Computed values

r²SCAN0 predicts that In2ZnCu2Se5 (Cm) (cell parameters taken from Cu2CdIn2Se5) has a theoretical band gap of 1.4 eV. DFT-PBEsol predicts that PtHfO4 (I41md) has a theoretical band gap of 1.0 eV. rVV10 gives Au2InGaSe2Te2 (C2) (remark: doubtful: the gap is so narrow that the bands may be crossed or inverted) a theoretical band gap of 0.0 eV. sX-LDA predicts that Pt2HfS2Se4 (P3m1) (biaxially strained by -2.4% in the (0001) plane, cell otherwise fixed) has a theoretical band gap of 0.3 eV. When GeO2 (rutile, P42/mnm) is measured, the band gap is 4.6 eV. DFT-HSE06 gives alpha-PbO2-type germanium(IV) oxide a theoretical band gap of 3.8 eV. HSEsol gives Sr4Sb2Se (I4/mmm) a theoretical band gap of 1.2 eV. DFT-PBEsol gives MgTiFe4 (F-43m) (+1% uniaxial strain along [111], other dimensions held) (remark: doubtful) a theoretical band gap of 0.0 eV. rev-vdW-DF2 predicts that TiMo3S6Te2 (P3m1) (+1.6% biaxial strain in the (0001) plane) has a theoretical band gap of 0.0 eV. DFT-HSE06 predicts that Ba4Pt (Pm-3m) (+1.5% biaxial strain in the (001) plane, other dimensions held) has a theoretical band gap of 0.0 eV. HSE06@PBE predicts that Ba2SbTaO6 (R-3) (pressure: 6 GPa) has a theoretical band gap of 2.6 eV. DFT-r2SCAN predicts that Al5AuMoTa (Pmm2) (biaxially strained by +1% in the (100) plane, cell otherwise fixed) has a theoretical band gap of 0.0 eV. HSE06+D3(BJ) gives C8H14O4 (P1) a theoretical band gap of 6.8 eV. DFT-PBEsol gives Zn4Au5Si (P4/mmm) a theoretical band gap of 0.0 eV. HSE06+D3 gives Sn2TiS4Se2 (Cm) (cell parameters taken from ZrSn2S4Se2) a theoretical band gap of 1.0 eV. In the lab, CdSe0.8Te0.2 (alloy, P63mc) shows a band gap of 1.56 eV (film, optical absorption). DFT-HSE06 predicts that ordered CdSe0.8Te0.2 (I4/mmm) (cell parameters taken from Sn5Se4Te) has a theoretical band gap of 0.0 eV. GLLB-SC predicts that Ag6AsPO8 (R3) has a theoretical band gap of 1.3 eV.